Simulation summary

Within r²SCAN, CaCuO2 in #65 (+1% uniaxial strain along [001]) is found to have a DOS within ~0.2 eV of EF of 0.272 states/eV per atom, an elastic strain energy of 0.695 meV per atom and a σ (uniaxial, tension positive) of 1.906 GPa.

Within PET-OMat-S (machine-learned potential), In2S2Te in #71 is found to have a formation energy of -0.4 eV per atom.

Within HSE06, Cs2NaZnF6 in #225 (+1% biaxial strain in the (111) plane, other dimensions held) is found to have an elastic strain energy of 0.904 meV per atom and an average in-plane stress (tensile positive) of 0.814 GPa.

Sb4Ta2O11 in P-1 (+3% biaxial strain in the (001) plane) was studied in r2SCANh, where its calculated minimum direct band gap equals 3.806 eV.

KC2N2I in #12 (-1% uniaxial strain along [010]) was studied in PET-OMat-S+D3(BJ) (machine-learned potential), where its atomic volume equals 24 Å³/atom.

TaCr2C2 in R-3m was studied in r²SCAN, where its DOS within ~0.2 eV of EF equals 0.925 states/eV per atom.

Within r²SCAN, Ti2ZnN in #194 (+2% biaxial strain in the (0001) plane) is found to have an a-axis lattice constant of 3.069 Å, a c of 13.19 Å, a mass density of 5.409 g/cm³, a mean nearest-neighbor separation of 2.272 Å, a minimum first-shell distance around N of 2.091 Å and a first-shell N bond distance (max.) of 2.091 Å.

Experimentally, C14H8Se2 (P21/c) has a = 12.037, b = 6.025, c = 8.42 Å (on the paper's own axes). C14H8Se2 in #14 was studied in r2SCAN+D3(BJ), where its a-axis lattice constant equals 11.84 Å, its unit cell dimension b equals 6.011 Å, its mass density equals 2.014 g/cm³, its mean nearest-neighbor separation equals 1.226 Å and its cell angle beta (conventional cell) equals 108.2 deg.

Within TASK, Fe13Ga3 in #38 is found to have a net magnetic moment μ of 2.2 μB/atom.

Within HISS, TaCoIr in #194 (remark: without LO-TO splitting) is found to have a maximum zone-center phonon frequency (no LO-TO splitting) of 260 1/cm.

As measured, TeO2 (Pbca) has a = 5.464, b = 5.607, c = 12.035 Å (diffraction, on the paper's own axes). As measured, TeO2 (tellurite, Pbca) at ambient pressure has a density of 5.7514 g/cm³ (298 K, X-ray diffraction). beta-TeO2 (at 4 GPa) was studied in HSE06+D3, where its a-axis lattice constant equals 5.139 Å, its unit cell dimension b equals 5.582 Å, its c equals 11.83 Å, its mass density equals 6.248 g/cm³, its mean nearest-neighbor separation equals 1.901 Å and its minimum first-shell distance around Te equals 1.896 Å.

Within r²SCAN, MgGa2SnN4 in #25 is found to have an elastic-constant Debye temperature TD of 548.5 K.